DFT results

| formula | space group | case | method | remark | result | observed |
|---|---|---|---|---|---|---|
| Ge-I | - | substitutional Be atom, site fraction 1/32 | SCAN | - | calculated largest Eg near the Fermi energy 0.210 eV; calculated energy gap between occupied and unoccupied states 0.000 eV | - |
| Tl6SBr4 | P4/mnc | - | HSE06 | - | calculated largest Eg near the Fermi energy 2.471 eV; calculated energy gap between occupied and unoccupied states 2.471 eV | - |
| In8As7Sb | I-42m | neutral Sb-on-As antisite (site 2 of 3), 32-atom cell | HSE12 | - | calculated largest Eg near the Fermi energy 0.526 eV; calculated energy gap between occupied and unoccupied states 0.526 eV | - |
| tetragonal ZnGa2SnN4 | I-4 | neutral O interstitial defect, 40 atoms per supercell | HSE06 | - | calculated largest Eg near the Fermi energy 1.877 eV; calculated energy gap between occupied and unoccupied states 1.877 eV | - |
| tetragonal Ga2Se2Te | I4_1md | substitutional S impurity at the Se site, site fraction 1/12 | DSH | - | calculated largest Eg near the Fermi energy 3.046 eV; calculated energy gap between occupied and unoccupied states 3.046 eV | - |
| orthorhombic OsSi2 | Cmce | - | HSE06 | - | calculated largest Eg near the Fermi energy 1.530 eV; calculated energy gap between occupied and unoccupied states 1.530 eV | band gap = 1.4 eV (thermal activation of high-temperature resistivity) |
| Ga3Se2S | P3m1 | Te substituting for Se (site 4 of 4), 1 in 12 | HSE06+D3(BJ) | - | calculated largest Eg near the Fermi energy 1.835 eV; calculated energy gap between occupied and unoccupied states 1.835 eV | - |
| orthorhombic Cu3NbS2Te2 | Cmm2 | substitutional O impurity at the S site, site fraction 1/8 | PBEsol | - | calculated largest Eg near the Fermi energy 0.947 eV; calculated energy gap between occupied and unoccupied states 0.947 eV | - |
| monoclinic KHO | P2_1/c | substitutional Rb impurity at the K site, site fraction 1/24 | r2SCAN+D3(BJ) | - | calculated largest Eg near the Fermi energy 4.674 eV; calculated energy gap between occupied and unoccupied states 4.674 eV | - |
| triclinic Nb3Ni5Sb5 | P1 | substitutional Mo impurity at the Nb site (site 1 of 2), site fraction 1/6 | HSE06 | - | calculated largest Eg near the Fermi energy 0.550 eV; calculated energy gap between occupied and unoccupied states 0.000 eV | - |
| scheelite CaWO4 | - | substitutional Cd impurity at the Ca site, site fraction 1/8 | HSE06 | - | calculated largest Eg near the Fermi energy 5.345 eV; calculated energy gap between occupied and unoccupied states 5.345 eV | - |
| orthorhombic CrF5 | Pbcm | substitutional O impurity at the F site (site 3 of 4), site fraction 1/20 | r²SCAN | - | calculated largest Eg near the Fermi energy 1.018 eV; calculated energy gap between occupied and unoccupied states 0.621 eV | - |
| In4Al4PAs7 | R3m | neutral In vacancy (site 1 of 4), 48-atom cell | HISS | doubtful | calculated largest Eg near the Fermi energy 0.355 eV; total magnetic moment per cell 0.500 μ_B; largest single-site spin moment (m_max) 0.452 μ_B | - |
| NaAlP2Se6 | - | As substituting for P in a sheet, 12.5% As | HISS | - | calculated largest Eg near the Fermi energy 3.546 eV; calculated energy gap between occupied and unoccupied states 3.546 eV | - |
| huntite-type YbAl3B4O12 | - | neutral B vacancy (site 1 of 2), 40 atoms per supercell | PBEsol | 4f levels left out; 4f moments left out | calculated largest Eg near the Fermi energy 4.445 eV; calculated energy gap between occupied and unoccupied states 0.624 eV | - |
| hexagonal GaAl2P3 | P6_3mc | - | HSE06 | - | calculated largest Eg near the Fermi energy 2.270 eV; calculated energy gap between occupied and unoccupied states 2.270 eV | - |
| KNaRu2O6 | C2/c | Ba substituting for K, 1 in 4 | HSE06 | not the ground state | calculated largest Eg near the Fermi energy 1.181 eV; calculated energy gap between occupied and unoccupied states 1.181 eV; largest single-site spin moment (m_max) 0.504 μ_B | - |
| orthorhombic GeSi2 | Fmmm | - | HSE06 | - | calculated largest Eg near the Fermi energy 0.636 eV; calculated energy gap between occupied and unoccupied states 0.636 eV | - |
| triclinic Pb5SnSSe5 | P1 | neutral Se vacancy (site 2 of 5), 36 atoms per supercell | TM | doubtful: the cells may differ in a second way, such as a distortion that only some of them made, so their differences needn't come from the stated change | calculated largest Eg near the Fermi energy 0.405 eV; calculated energy gap between occupied and unoccupied states 0.405 eV | - |
| monoclinic CdGa5Al5O16 | Cm | neutral O vacancy (site 1 of 12), 27 atoms per supercell | mBJ | - | calculated largest Eg near the Fermi energy 2.871 eV; calculated energy gap between occupied and unoccupied states 2.871 eV | - |
| tetragonal MgC2 | P4_2/mnm | substitutional Ag impurity at the Mg site, site fraction 1/16 | r²SCAN | - | calculated largest Eg near the Fermi energy 1.074 eV; calculated energy gap between occupied and unoccupied states 0.566 eV | - |
| trigonal SrInP | P3m1 | neutral Sr vacancy, 27 atoms per supercell | HSE06 | - | calculated largest Eg near the Fermi energy 0.622 eV; calculated energy gap between occupied and unoccupied states 0.000 eV | - |
| trigonal Mo2SSe2Te | P3m1 | neutral Te vacancy, 24 atoms per supercell | HSE06 | - | calculated largest Eg near the Fermi energy 0.840 eV; calculated energy gap between occupied and unoccupied states 0.840 eV | - |
| tetragonal Mg2Cd3HgTe6 | P-4m2 | substitutional Be impurity at the Mg site, site fraction 1/8 | DD-r2SCANH | - | calculated largest Eg near the Fermi energy 1.849 eV; calculated energy gap between occupied and unoccupied states 1.849 eV | - |